First-principles data

Crystal & Space group & Theory & Bulk modulus [GPa] & expt. \\
\hline
Al10Ge2O19 & Cmc21, orthorhombic & DFT-r2SCAN & 157 & - \\
Mn5Fe2S8 & I4/mmm & DFT-r2SCAN & 74 & - \\
InGeTe & R-3m, rhombohedral & r2SCAN+rVV10 & 28 & - \\
Ag3AuTe2 & I4132, cubic & r2SCAN+rVV10 & 53 & bulk modulus = 52 GPa (cubic petzite, powder, high-pressure XRD) \\
Cs5KCd2O4(NO3)2 & P-1, triclinic & DFT-r2SCAN & 23 & - \\
Gd4MgMnCr2O12 & P-1 & r2SCAN+U & 188 & - \\
cubic perovskite BaOsO3 & - & DFT-r2SCAN & 196 & - \\
CrRu2Rh2 & I4/mmm, tetragonal & DFT-r2SCAN & 251 & - \\
Fe3Ga4Ge3 & Im-3m, cubic & DFT-r2SCAN & 100 & - \\
KSrAs & P4/nmm, tetragonal & DFT-r2SCAN & 19 & - \\
L10 PtCd & - & DFT-r2SCAN & 159 & - \\
LiSr3RuO6 & R-3c, rhombohedral & DFT-r2SCAN & 106 & - \\
Fe5Co3 & Im-3m, cubic & DFT-r2SCAN & 206 & - \\
Ag7Zn7Fe3GaO3F27 & P3, trigonal & DFT-r2SCAN & 99 & - \\
YCuGa4 & Cmcm & DFT-r2SCAN & 86 & - \\
Bi3RhZrIr3O14 & R-3m, rhombohedral & DFT-PBEsol & 212 & - \\
CaCN2 & R-3m, rhombohedral & DFT-r2SCAN & 75 & - \\
Ba3SiSe5 & P63mc, hexagonal & DFT-r2SCAN & 31 & - \\
WMo2Ni3Si3 & Pnma, orthorhombic & DFT-r2SCAN & 253 & - \\
Nb3Mn6GaGe2 & Immm & DFT-r2SCAN & 121 & - \\
Mn4Fe5 & I4/mmm, tetragonal & DFT-r2SCAN & 98 & - \\
LaLuV2O6 & P21, monoclinic & r2SCAN+U & 185 & - \\
Li7Fe4Co4As8 & Pmm2, orthorhombic & DFT-r2SCAN & 43 & - \\
MgAs2O6 & P-31m & r2SCAN+rVV10 & 157 & - \\